Computed values

Measurements on ZnO (P63mc) find a volume of 11.80 Å³/atom (diffraction). According to rigid-ion Morse (force field), zinc oxide (space group P4$_2$/mmc, #131) has a volume of 11.6 Å³ per atom.
At the PET-OMat-S (machine-learned potential) level, Cd$_2$HgS$_2$Se (space group P3m1, #156) shows a bulk modulus of 49 GPa.
At the LDA level, CoNi$_2$Ru (space group Cmmm, #65) shows a net magnetic moment of 0.72 μB per atom.
At the GGA-PBEsol level, NaLaHf2O6 (space group P4/mmm) shows an elastic constant C33 of 362.2 GPa, an elastic constant C44 of 61.41 GPa, a Poisson's ratio (Hill average) of 0.290, a longitudinal speed of sound in a polycrystal of 6.186 km/s, a transverse speed of sound in a polycrystal of 3.361 km/s and an elastic Debye temperature of 468.6 K.
Measurements on unstrained LiInO2 (I41/amd) find a = 4.312, c = 9.342 Å (single crystal, diffraction). According to GGA-PBEsol, tetragonal lithium indium oxide ((001) in-plane biaxial strain of -3%) has a lattice constant a of 4.209 Å, a lattice constant c of 9.864 Å, a density of 5.844 g/cm³, a mean distance to the nearest neighbour of 2.119 Å, a shortest distance from Li to its first shell of neighbours of 2.119 Å and a longest distance from Li to its first shell of neighbours of 2.710 Å.
According to vdW-DF-cx, In$_2$Ga$_6$Te$_3$Se$_5$ (space group P3m1, #156) (under 0.5 GPa pressure) has a computed smallest direct gap of 0.287 eV.
At the GGA-PBEsol level, SnSi$_3$C$_2$Ge$_2$ (space group Pmm2, #25) (+1.5% axial strain in the [010] direction) shows a lattice constant a of 3.183 Å, a lattice constant b of 3.839 Å, a lattice constant c of 10.71 Å, a density of 4.722 g/cm³, a mean distance to the nearest neighbour of 2.075 Å and a shortest distance from Ge to its first shell of neighbours of 2.365 Å.
At the LDA level, Pb$_4$Sn$_3$Se$_7$ (space group R$\bar{3}$m, #166) ((0001) in-plane biaxial strain of -2%) shows a lattice constant a of 4.144 Å, a lattice constant c of 74.25 Å, a density of 7.840 g/cm³, a mean distance to the nearest neighbour of 2.959 Å, a shortest distance from Se to its first shell of neighbours of 2.933 Å and a longest distance from Se to its first shell of neighbours of 3.008 Å.
According to r²SCAN, Sr$_2$CaMn$_3$O$_9$ (space group Fmm2, #42) has a largest spin moment on one atom of 2.850 μB.
According to GGA-PBEsol, γ-magnesium hydride (space group Pbcn, #60) ((001) in-plane biaxial strain of +2%) has a computed smallest direct gap of 3.446 eV.
At the PBE+D3(BJ) level, Sb$_4$Se$_3$Te$_3$ (space group Pmn2$_1$, #31) ((010) in-plane biaxial strain of +0.5%) shows a volume of 29.0 Å³ per atom.
According to GGA-PBE, TaZnB$_4$ (space group Pmmm, #47) has a volume of 9.1 Å³ per atom.
At the GGA-PBE level, TaW$_4$CN$_4$ (space group P$\bar{6}$m2, #187) ((0001) in-plane biaxial strain of +2%) shows a strain normal to the (0001) plane of -1.228 %.
Experimentally, unstrained Nb3Pt (Pm-3n) has a volume of 17.16 Å³/atom (diffraction). According to r²SCAN, A15 Nb$_3$Pt ((001) in-plane biaxial strain of -1%) has a volume of 17.0 Å³ per atom.
According to GGA-PBEsol, a sheet of NbSeTe (-1% biaxial strain in its plane) has a mean distance to the nearest neighbour of 2.633 Å, a height between the outermost atoms of 3.913 Å, a shortest distance from Nb to its first shell of neighbours of 2.558 Å and a longest distance from Nb to its first shell of neighbours of 2.806 Å.
At the GGA-PBEsol level, YGa$_2$N$_3$ (space group Immm, #71) (remark: doubtful) shows a hole mass (harmonic mean over directions) of 0.630 m_e.
At the HSE level, ScGaAl2O6 (space group R3) shows a computed smallest direct gap of 6.484 eV.
At the GGA-PBEsol level, Li$_2$BiNbO$_6$ (space group Amm2, #38) (+3% axial strain in the [010] direction) shows an energy relative to the unstrained cell of 3.101 meV/atom and a uniaxial stress, positive in tension of 2.055 GPa.
According to r2SCAN+D3(BJ), Zr$_4$SSe$_7$ (space group Pm, #6) has a computed band gap of 0.64 eV.
According to AM05, PbZnS$_2$ (space group R$\bar{3}$m, #166) (at the lattice parameters of PbCdS$_2$) has a computed smallest direct gap of 0.688 eV.
According to GGA-PBEsol, In$_2$Al$_5$ (space group I4/mmm, #139) has a volume of 19.0 Å³ per atom.
According to r²SCAN, Ga$_2$AlN$_3$ (space group P3m1, #156) has a hole mass (harmonic mean over directions) of 0.630 m_e.
At the MACE-MPA-0 (machine-learned potential) level, CdZn$_4$Te$_5$ (space group I$\bar{4}$m2, #119) ((001) in-plane biaxial strain of +1.5%) shows an energy relative to the unstrained cell of 2.057 meV/atom and a mean in-plane stress, positive in tension of 0.694 GPa.
At the GGA-PBEsol level, FePtCo6 (space group P4/mmm) shows a formation energy of 0.01 eV per atom.
Measurements on unstrained SiC (3C, F-43m) find a static permittivity of 10. According to GGA-PBEsol, 3C-silicon carbide (+2.4% axial strain in the [001] direction) has a static dielectric constant of 10.5.
At the PBE+D3(BJ) level, SnPt$_2$S$_6$ (space group P$\bar{3}$1m, #162) ((0001) in-plane biaxial strain of -1%) shows a strain normal to the (0001) plane of 1.424 %.
At the GGA-PBE level, K$_2$CdSe$_2$O$_6$ (space group R$\bar{3}$m, #166) shows a static dielectric constant of 11.0.
At the GGA-PBE level, TiTaNbN$_3$ (space group Imm2, #44) (+0.5% axial strain in the [010] direction) shows a volume of 10.4 Å³ per atom.
According to HSE, Ge$_2$In$_2$O$_5$ (space group P$\bar{3}$m1, #164) has a computed smallest direct gap of 1.229 eV.
According to PBE+D3, Ga$_6$P$_5$As (space group P3m1, #156) ((0001) in-plane biaxial strain of -1%) has a volume of 21.0 Å³ per atom.
According to GGA-PBE, Hf$_2$MoMnAl$_2$ (space group Amm2, #38) (+2% (010) biaxial strain, out-of-plane dimension fixed) has a density of states within about 0.4 eV of the Fermi level of 0.855 states/eV per atom, a spin polarisation near the Fermi level of -3.45 %, a largest spin moment on one atom of 2.697 μB, an energy relative to the unstrained cell of 13.10 meV/atom and a mean in-plane stress, positive in tension of 6.016 GPa.
According to PW91, YAl2 (space group Fd-3m) (-1% biaxial strain in the (001) plane) has a volume of 20.0 Å³ per atom.